Calculated properties

Ni3Ge2P in Cmcm was studied in r²SCAN, where its volume equals 13 Å³/atom.
Ni7Al2O10 in P-3m1, No. 164 was studied in r2SCAN+U, where its volume equals 10 Å³/atom.
Fe3Pt in R-3m was studied in r²SCAN, where its volume equals 13 Å³/atom. When Fe3Pt (Pm-3m) is measured, the volume is 12.97 Å³/atom (diffraction).
Within r²SCAN, beta-NaFeO2-type LISe is found to have a volume of 26 Å³/atom.
Within GGA-PBE, Mn2MoN3 in Cmcm, No. 63 is found to have a volume of 10 Å³/atom.
Within HSEsol, CsBaTaO4 in Pnma, No. 62 is found to have a volume of 19 Å³/atom.
Within r²SCAN, Ni12Al in R-3, No. 148 is found to have a volume of 11 Å³/atom.
Within r2SCANh, LiBO2 in Cmc21 is found to have a volume of 9 Å³/atom. In the lab, LiBO2 (P21/c) shows a volume of 9.26 Å³/atom (diffraction).
molybdenum dioxydichloride in Fmm2, No. 42 was studied in r2SCAN+rVV10, where its volume equals 21 Å³/atom.
Within r²SCAN, Gd2YH4 in R-3m, No. 166 is found to have a volume of 16 Å³/atom.
BaCaPb in Pnma, No. 62 was studied in r²SCAN, where its volume equals 39 Å³/atom.
metastudtite (UO2(O2)·2H2O) was studied in r2SCAN+rVV10, where its volume equals 11 Å³/atom.
Within r2SCAN+U, LiNiF4 in C2, No. 5 is found to have a volume of 10 Å³/atom.
Pt3Bi2S2 in I2_13, No. 199 was studied in r²SCAN, where its volume equals 22 Å³/atom. In the lab, Pt3Bi2S2 (I213) shows a volume of 21.25 Å³/atom (diffraction).
manganese(IV) oxide in Pa-3, No. 205 was studied in r²SCAN, where its volume equals 8 Å³/atom. Experimentally, MnO2 (P42/mnm) has a volume of 9.25 Å³/atom (diffraction).
Within r²SCAN, Nb2RuIrGe2 in Pmc2_1, No. 26 is found to have a volume of 16 Å³/atom.
Within r²SCAN, Be5Al in F-43m, No. 216 is found to have a volume of 9 Å³/atom.
PClF2 in Pnma, No. 62 was studied in r2SCAN+D4, where its volume equals 21 Å³/atom.
Within HSE, cristobalite-type BPO4 in I-4 is found to have a volume of 11 Å³/atom. As measured, it has a volume of 10.38 Å³/atom (diffraction).
CeRh2Ag in P4/mmm, No. 123 was studied in GGA-PBE, where its volume equals 18 Å³/atom.
Within r2SCAN+U, Co2O(PO4) in Imma, No. 74 is found to have a volume of 11 Å³/atom.
Within r²SCAN, KCr3S5 in C2/m, No. 12 is found to have a volume of 20 Å³/atom.
Within r²SCAN, HfCdAs2 in P-4m2, No. 115 is found to have a volume of 28 Å³/atom.
Zn4BeTe5 in I-4, No. 82 was studied in r2SCAN+rVV10, where its volume equals 27 Å³/atom.
LiOsB in Fdd2, No. 43 was studied in r²SCAN, where its volume equals 12 Å³/atom.
Within r2SCAN+U, V2O3 in C2/m is found to have a volume of 12 Å³/atom. In the lab, V2O3 (R-3c) shows a volume of 9.86 Å³/atom (diffraction).
LuCrO4 in I4_1/amd, No. 141 was studied in r2SCAN+U, where its volume equals 13 Å³/atom. As measured, it has a volume of 12.71 Å³/atom (diffraction).
LiMnPdSn in F-43m, No. 216 was studied in r²SCAN, where its volume equals 16 Å³/atom.
CrMnOsAl in F-43m, No. 216 was studied in r²SCAN, where its volume equals 14 Å³/atom.
Within r²SCAN, Sr3Mn2O7 in I4/mmm, No. 139 is found to have a volume of 12 Å³/atom.
Lu12Mg3Ni2 in I4/mmm, No. 139 was studied in r²SCAN, where its volume equals 26 Å³/atom.
manganous carbonate in P2/c, No. 13 was studied in r2SCAN+U, where its volume equals 11 Å³/atom. Experiment gives MnCO3 (R-3c) a volume of 10.28 Å³/atom (diffraction).